{"compound": "rock salt HfN", "space_group": "Fm-3m", "experiment": "volume = 11.53 Å³/atom (diffraction)", "method": "r²SCAN, at 300 K with vibrations", "vibrationally corrected r²SCAN volume at 300 K [Å³/atom]": 11.69}
{"compound": "ZrGeO4", "space_group": "I4_1/a", "experiment": "volume = 10.41 Å³/atom (diffraction)", "method": "r²SCAN, at 300 K with vibrations", "vibrationally corrected r²SCAN volume at 300 K [Å³/atom]": 10.57}
{"compound": "rock salt NbC", "space_group": "Fm-3m", "experiment": "volume = 11.16 Å³/atom (diffraction)", "method": "r²SCAN, at 300 K with vibrations", "vibrationally corrected r²SCAN volume at 300 K [Å³/atom]": 11.36}
{"compound": "Sr-åkermanite (Sr2MgSi2O7)", "space_group": "P-42_1m", "experiment": "volume = 13.81 Å³/atom (293 K, diffraction)", "method": "r²SCAN, at 300 K with vibrations", "vibrationally corrected r²SCAN volume at 300 K [Å³/atom]": 13.99}
{"compound": "Ti4CN3", "space_group": "R-3m", "method": "r²SCAN, at 300 K with vibrations", "vibrationally corrected r²SCAN volume at 300 K [Å³/atom]": 9.74}
{"compound": "ScTi3N4", "space_group": "R-3m", "method": "r²SCAN, at 300 K with vibrations", "vibrationally corrected r²SCAN volume at 300 K [Å³/atom]": 9.99}
{"compound": "HfNbO4", "space_group": "I41md", "method": "r²SCAN, at 300 K with vibrations", "vibrationally corrected r²SCAN volume at 300 K [Å³/atom]": 12.34}
{"compound": "Rh18Zn10AlB8", "space_group": "P4/mbm", "method": "r²SCAN, at 300 K with vibrations", "vibrationally corrected r²SCAN volume at 300 K [Å³/atom]": 12.22}
{"compound": "orthorhombic Y3Ge5", "method": "r²SCAN, at 300 K with vibrations", "vibrationally corrected r²SCAN volume at 300 K [Å³/atom]": 21.81}
{"compound": "Ca2Rh3As3", "space_group": "Immm", "method": "r²SCAN, at 300 K with vibrations", "vibrationally corrected r²SCAN volume at 300 K [Å³/atom]": 18.98}
{"compound": "Ba3In2O6", "space_group": "I4/mmm", "experiment": "volume = 17.29 Å³/atom (diffraction)", "method": "r²SCAN, at 300 K with vibrations", "vibrationally corrected r²SCAN volume at 300 K [Å³/atom]": 17.64}